| formula | symmetry | method | remark | mean atomic volume [Å³ per atom] | lab value |
|---|---|---|---|---|---|
| rocksalt potassium fluoride | - | r²SCAN | - | 18.8 | volume 19.11 Å³/atom (diffraction) |
| cubic LiIn3 | No. 221 | PET-OMat-S (machine-learned potential) | - | 24.0 | - |
| monoclinic ordered ReNi2Ga0.5Al0.5 | No. 12 | PET-OMat-S (machine-learned potential) | - | 12.6 | - |
| tetragonal YPtZn | No. 107 | PBEsol | - | 18.6 | - |
| rhombohedral Li2BiNbO6 | No. 146 | MACE-MPA-0 (machine-learned potential) | - | 11.7 | - |
| monoclinic TiTaSi4 | No. 12 | PET-OMAD-S (machine-learned potential) | - | 14.2 | - |
| Li2PtSb | F-43m | MACE-MPA-0 (machine-learned potential) | - | 15.9 | - |
| Fe | Fm-3m | EAM (force field) | - | 12.2 | Fe (Im-3m): volume 11.78 Å³/atom (diffraction) |
| PI3 | R-3 | LDA | - | 32.4 | - |
| orthorhombic SnHfGeSiO8 | No. 47 | SevenNet-l3i5 (machine-learned potential) | - | 10.9 | - |
| tetragonal ordered Ba0.25Sr0.75Ag2As2 | No. 139 | PBE | - | 23.0 | - |
| monoclinic ordered CuAl0.5In0.5SnO4 | No. 12 | PBEsol | - | 11.9 | - |
| monoclinic VW3Ge2Si6 | No. 12 | PET-OMAD-S (machine-learned potential) | - | 13.6 | - |
| orthorhombic ordered CsYHgSe2.5S0.5 | No. 38 | PBEsol | - | 29.9 | - |
| orthorhombic thallium monoiodide | - | r2SCAN+rVV10 | - | 38.5 | volume 38.86 Å³/atom (diffraction) |
| gold | - | PBEsol | - | 17.3 | volume 16.88 Å³/atom (293 K, diffraction) |
| TaSb2 | C2/m | PBEsol | - | 22.1 | - |
| rhombohedral GdYAl2O6 | No. 155 | PBE | - | 10.5 | - |
| monoclinic CSi3 | No. 8 | LDA | - | 14.6 | - |
| WMoIrCo4Cu | Pm | PBEsol | - | 11.9 | - |
| hexagonal Zr6FeS2 | No. 189 | PBEsol | - | 17.7 | - |
| monoclinic FeCu4Al5 | No. 12 | EAM (force field) | doubtful: it relaxed to a cell whose proportions differ from the given one's by over 8% | 15.3 | - |
| monoclinic ZrTa2Nb3N6 | No. 6 | PBEsol | - | 10.6 | - |
| tetragonal ordered Zn0.5Cd0.5O | No. 123 | PBE | - | 12.0 | - |